Simulation summary

crystal, symmetry, case, observed, theory, remark, atomic volume [Å³ per atom]
AuCoSn2, P3m1, +0.5% biaxial strain in the (0001) plane, -, PBEsol, -, 19.1
wurtzite InSb, P63mc, -, InSb (F-43m): volume = 34.12 Å³/atom (diffraction), revPBE, -, 37.2
monoclinic VTaC2, P2/m, -, -, MACE-MPA-0 (machine-learned potential), -, 10.2
chalcopyrite MgSnAs2, I-42d, -, -, PBEsol, -, 27.6
orthorhombic Cu3Cd, Pmmm, -, -, MACE-MPA-0 (machine-learned potential), doubtful, 14.2
CaZrC4, P-1, -, -, PBE, -, 13.1
tetragonal In2AlAs3, I-4m2, -, -, revTPSS, -, 26.5
CsGaS2-mC16, C2/c, -, volume = 30.83 Å³/atom (diffraction), PET-OMAD-S (machine-learned potential), -, 30.2
tetragonal NiPb3P4, I-42m, -, -, r²SCAN+rVV10, -, 24.9
CsPbI2Br perovskite, P4/mmm, -, "CsPbI2Br (P21/m): volume = 48.16 Å³/atom (295 K, diffraction)", revPBE+D3(BJ), -, 46.6
trigonal CuPtAsI, P3m1, -, -, PBEsol, -, 20.4
R8 Si, R-3, -, "Si (Fd-3m): volume = 20.02 Å³/atom (298 K, diffraction)", modified Tersoff (force field), doubtful: it relaxed to a cell whose proportions differ from the given one's by over 8%, 17.8
tetragonal ordered SrHf0.5Ti0.5O3, I4/m, -, -, PBEsol, -, 12.6
MnPS3, C2/m, +1.6% biaxial strain in the (001) plane, -, optB88-vdW, -, 21.0
rhombohedral GaY4N5, R3m, -, -, PBE, -, 17.1
trigonal Pb4HgSnS6, P-3m1, -, -, r²SCAN+rVV10, -, 24.8
tetragonal PdCuCo4, P4/mmm, -, -, MACE-MPA-0 (machine-learned potential), -, 15.0
PdIn, Pm-3m, -3% uniaxial strain along [110], -, PBE, -, 18.0
monoclinic Sc2Ti2O7, C2/m, uniaxial strain ∥ [100]: +1.5%, -, MACE-MPA-0 (machine-learned potential), -, 13.6
CdZn4S4Se, R3m, -0.75% biaxial strain in the (0001) plane, -, PBEsol, -, 20.7
half-Heusler LiZnP, -, "biaxial ε∥ = +2%, (001) plane", unstrained LiZnP (F-43m): volume = 16.08 Å³/atom (diffraction), PET-OMAD-S (machine-learned potential), -, 15.6
rhombohedral ordered Hf0.4Ti0.6O2, R-3m, -, -, SevenNet-l3i5+D3(BJ) (machine-learned potential), -, 9.9
trigonal HfMo2N3, P-3m1, -, -, MACE-MPA-0 (machine-learned potential), -, 11.1
tetragonal Co3Pt2Si10, I4/mmm, "biaxial ε∥ = -1.5%, (100) plane", -, PBEsol, -, 13.5